[r²SCAN] monoclinic CN₂Ta₂V [Pm]: density of states N(E) averaged over approximately EF ± 0.2 eV = 0.266 states/eV per atom, direction-averaged ωp = 3.502 eV, product of resistivity and electron mean free path, averaged over directions = 18.75 10⁻¹⁶ Ω m²
[vdW-DF2] rhombohedral Ag₃Na₃Sb₂ [R3̄m]: me* = 0.26 m_e
[PET-OMAD-S (machine-learned potential)] tetragonal BeCdGe₂P₄ [I4̄]: formation energy = -0.16 eV per atom
[r²SCAN] rhombohedral Al₂Ga₃N₄P [R3m], under biaxial strain of -1% in the (101̄0) plane: lowest ω_opt(Γ) (< 0 if imaginary) = 69.91 cm^-1
[HSE] AgPtCu [P4/nmm] (remark: without LO-TO splitting): highest Γ-point phonon frequency = 228 cm^-1
[PET-MAD-S 1.6 (machine-learned potential)] alpha-Ti, uniaxially strained by +1% along [0001]: average volume per atom = 17.5 A^3/atom [measured: unstrained Ti (P63/mmc): volume = 17.66 Å³/atom (diffraction)]
[OFR2] tetragonal BaCuO₂SeSr [I4/mmm]: theoretical band gap = 0.00 eV
[r²SCAN] orthorhombic Al₂W [Cmcm] (remark: doubtful): product of resistivity and electron mean free path, averaged over directions = 37.18 10⁻¹⁶ Ω m²
[DFT-LDA] TaPd5 [Cmmm] (remark: doubtful: it includes the strain energy of another functional's geometry): formation energy = -0.41 eV per atom
[r2SCAN+D3(BJ)] ZrS2 [R-3m], +0.5% biaxial strain in the (0001) plane: energy difference ΔE with respect to the unstrained lattice = 0.589 meV atom⁻¹, mean in-plane stress σ∥ (positive = tensile) = 0.818 GPa
[HSE] MgPt2Ni [Cmmm], +4.5% shear strain between [010] and [100]: theoretical band gap = 0.00 eV
[r²SCAN] SrLa2PbO6 [R-3] (remark: without LO-TO splitting): highest Γ-point phonon frequency = 561 cm^-1
[r²SCAN] rhombohedral ordered ZnS₀.₂Te₀.₈ [R3m]: average volume per atom = 26.7 A^3/atom
[HSE] Cd4SnGeO8 [C2/m], +1% biaxial strain in the (010) plane (remark: without LO-TO splitting): highest Γ-point phonon frequency = 640 cm^-1
[GFN1-xTB (tight binding)] orthorhombic ordered Si₀.₅Ge₀.₁₂₅Sn₀.₃₇₅ [Pmm2], external pressure of 0.5 GPa: lowest ω_opt(Γ) (< 0 if imaginary) = 33.98 cm^-1
[optB88-vdW] B2 CoGa: density of states N(E) averaged over approximately EF ± 0.2 eV = 0.780 states/eV per atom, mean Fermi speed = 2.497 10⁵ m/s